Computed values

KVS2 in R-3m by r2SCAN (remark: the magnetic order is undecided) → maximum on-site magnetic moment 1.80 Bohr magnetons, saturation magnetisation μ_0M_s 0.28 T
FeVO<sub>4</sub>-IV by r2SCAN+U → maximum on-site magnetic moment 3.91 Bohr magnetons, saturation magnetisation μ_0M_s 0.00 T, min(E<sub>non</sub>-FM) − E<sub>FM</sub> -28 meV per magnetic atom; vs measured: FeVO4 (P-1): ordered moment 4.51 μB (for Fe, the largest of three sites, along the ellipse's major axis, at 2 K, by neutron diffraction)
Lu<sub>5</sub>Zr<sub>3</sub>Co<sub>16</sub> in P-4m2, tetragonal by r2SCAN → maximum on-site magnetic moment 1.57 Bohr magnetons, saturation magnetisation μ_0M_s 0.57 T, abs((N_↑ − N_↓)/(N_↑ + N_↓)) at E<sub>F</sub> 29 %, min(E<sub>non</sub>-FM) − E<sub>FM</sub> 39 meV per magnetic atom
CrIr<sub>2</sub>O<sub>6</sub> in P4<sub>2</sub>/mnm, tetragonal by r2SCAN+U → maximum on-site magnetic moment 2.26 Bohr magnetons, saturation magnetisation μ_0M_s 0.00 T, abs((N_↑ − N_↓)/(N_↑ + N_↓)) at E<sub>F</sub> 0.00 %, min(E<sub>non</sub>-FM) − E<sub>FM</sub> -42 meV per magnetic atom
ThCr2Si2-type TlCo<sub>2</sub>S<sub>2</sub> in I4/mmm, tetragonal by r2SCAN → maximum on-site magnetic moment 2.17 Bohr magnetons, saturation magnetisation μ_0M_s 0.00 T, abs((N_↑ − N_↓)/(N_↑ + N_↓)) at E<sub>F</sub> 0.00 %, min(E<sub>non</sub>-FM) − E<sub>FM</sub> -8 meV per magnetic atom; vs measured: ordered moment 0.82 μB (for Co, saturated moment per Co), net moment 0.328 μB/atom (from the saturation magnetisation)
V<sub>2</sub>W<sub>2</sub>FeB<sub>4</sub> in C2/m, monoclinic by r2SCAN (remark: the magnetic order is undecided) → maximum on-site magnetic moment 1.69 Bohr magnetons, saturation magnetisation μ_0M_s 0.00 T, abs((N_↑ − N_↓)/(N_↑ + N_↓)) at E<sub>F</sub> 0.00 %, min(E<sub>non</sub>-FM) − E<sub>FM</sub> -2 meV per magnetic atom
TbCrO<sub>4</sub> in I4<sub>1</sub>/amd, tetragonal by r2SCAN+rVV10 (remark: 4f moments left out) → maximum on-site magnetic moment 0.81 Bohr magnetons, saturation magnetisation μ_0M_s 0.15 T, min(E<sub>non</sub>-FM) − E<sub>FM</sub> 17 meV per magnetic atom; vs measured: TbCrO4 (I41/a): ordered moment 8.97 μB (for Tb, 2 K, neutron powder diffraction)
MnFeNi<sub>2</sub>B<sub>3</sub> in Pnma, orthorhombic by r2SCAN → maximum on-site magnetic moment 2.98 Bohr magnetons, saturation magnetisation μ_0M_s 0.00 T, abs((N_↑ − N_↓)/(N_↑ + N_↓)) at E<sub>F</sub> 0.00 %, min(E<sub>non</sub>-FM) − E<sub>FM</sub> -12 meV per magnetic atom
InNbO<sub>2</sub>F in P4mm, tetragonal by r2SCAN → maximum on-site magnetic moment 0.48 Bohr magnetons, saturation magnetisation μ_0M_s 0.00 T, abs((N_↑ − N_↓)/(N_↑ + N_↓)) at E<sub>F</sub> 0.00 %, min(E<sub>non</sub>-FM) − E<sub>FM</sub> -16.7 meV per magnetic atom
tetragonal CrLaO4 in I4_1/amd by r2SCAN+U → maximum on-site magnetic moment 0.75 Bohr magnetons, saturation magnetisation μ_0M_s 0.00 T, min(E<sub>non</sub>-FM) − E<sub>FM</sub> -9 meV per magnetic atom
LiMnCrO<sub>4</sub> in P4<sub>1</sub>22, tetragonal by r2SCAN+U → maximum on-site magnetic moment 2.65 Bohr magnetons, saturation magnetisation μ_0M_s 0.00 T, min(E<sub>non</sub>-FM) − E<sub>FM</sub> -7 meV per magnetic atom
CuNiSe<sub>4</sub> in P2<sub>1</sub>/c, monoclinic by r2SCAN → maximum on-site magnetic moment 1.11 Bohr magnetons, saturation magnetisation μ_0M_s 0.00 T, abs((N_↑ − N_↓)/(N_↑ + N_↓)) at E<sub>F</sub> 0.00 %, min(E<sub>non</sub>-FM) − E<sub>FM</sub> -30.8 meV per magnetic atom
CrTiO<sub>3</sub> in R-3, rhombohedral by r2SCAN (remark: the magnetic order is undecided) → maximum on-site magnetic moment 2.36 Bohr magnetons, saturation magnetisation μ_0M_s 0.00 T
TiNbCd<sub>2</sub> in P4mm, tetragonal by r2SCAN (remark: the magnetic order is undecided) → maximum on-site magnetic moment 0.66 Bohr magnetons, saturation magnetisation μ_0M_s 0.11 T, abs((N_↑ − N_↓)/(N_↑ + N_↓)) at E<sub>F</sub> 35 %, min(E<sub>non</sub>-FM) − E<sub>FM</sub> 0.0 meV per magnetic atom
Mn<sub>2</sub>Fe<sub>3</sub>Al<sub>3</sub> in C2/m, monoclinic by r2SCAN → maximum on-site magnetic moment 2.78 Bohr magnetons, saturation magnetisation μ_0M_s 1.41 T, abs((N_↑ − N_↓)/(N_↑ + N_↓)) at E<sub>F</sub> 15 %, min(E<sub>non</sub>-FM) − E<sub>FM</sub> 54 meV per magnetic atom
Co<sub>4</sub>Cr<sub>2</sub>O<sub>9</sub> in Pbcn, orthorhombic by r2SCAN → maximum on-site magnetic moment 2.28 Bohr magnetons, saturation magnetisation μ_0M_s 0.00 T, min(E<sub>non</sub>-FM) − E<sub>FM</sub> -35 meV per magnetic atom
Nb2VO3 in P4/mmm by r2SCAN+U → maximum on-site magnetic moment 1.58 Bohr magnetons, saturation magnetisation μ_0M_s 0.00 T, abs((N_↑ − N_↓)/(N_↑ + N_↓)) at E<sub>F</sub> 0.00 %, min(E<sub>non</sub>-FM) − E<sub>FM</sub> -48 meV per magnetic atom
FeSiO<sub>3</sub> in C2/c, monoclinic by r2SCAN+U → maximum on-site magnetic moment 3.51 Bohr magnetons, saturation magnetisation μ_0M_s 0.00 T, min(E<sub>non</sub>-FM) − E<sub>FM</sub> -1 meV per magnetic atom
LiNi<sub>6</sub>O<sub>7</sub> in R-3, rhombohedral by r2SCAN → maximum on-site magnetic moment 1.51 Bohr magnetons, saturation magnetisation μ_0M_s 0.00 T, abs((N_↑ − N_↓)/(N_↑ + N_↓)) at E<sub>F</sub> 0.00 %, min(E<sub>non</sub>-FM) − E<sub>FM</sub> -68 meV per magnetic atom
Ni<sub>4</sub>ScIn<sub>6</sub>SnO<sub>16</sub> in P2/m, monoclinic by r2SCANh (remark: the magnetic order is undecided) → maximum on-site magnetic moment 1.70 Bohr magnetons, saturation magnetisation μ_0M_s 0.00 T, min(E<sub>non</sub>-FM) − E<sub>FM</sub> -9 meV per magnetic atom
Ba2CuTeO6 in C2/m by r2SCAN+U → maximum on-site magnetic moment 0.69 Bohr magnetons, saturation magnetisation μ_0M_s 0.00 T, min(E<sub>non</sub>-FM) − E<sub>FM</sub> -12 meV per magnetic atom
Sr<sub>2</sub>HgTaO<sub>6</sub> in P-1, triclinic by r2SCAN+D3 (remark: the magnetic order is undecided) → maximum on-site magnetic moment 0.19 Bohr magnetons, saturation magnetisation μ_0M_s 0.07 T, abs((N_↑ − N_↓)/(N_↑ + N_↓)) at E<sub>F</sub> 36 %, min(E<sub>non</sub>-FM) − E<sub>FM</sub> 0.0 meV per magnetic atom
CrF<sub>2</sub> in Pbca, orthorhombic by r2SCAN+U → maximum on-site magnetic moment 3.12 Bohr magnetons, saturation magnetisation μ_0M_s 1.26 T, min(E<sub>non</sub>-FM) − E<sub>FM</sub> 6 meV per magnetic atom; vs measured: CrF2 (P21/c): ordered moment 3.6 μB (for Cr, give or take 0.2, at 1.9 K, by neutron diffraction, on a powder)
Fe<sub>3</sub>Zn in Pm-3m, cubic by revTPSS → maximum on-site magnetic moment 2.46 Bohr magnetons, saturation magnetisation μ_0M_s 1.82 T, abs((N_↑ − N_↓)/(N_↑ + N_↓)) at E<sub>F</sub> 3 %, min(E<sub>non</sub>-FM) − E<sub>FM</sub> 80 meV per magnetic atom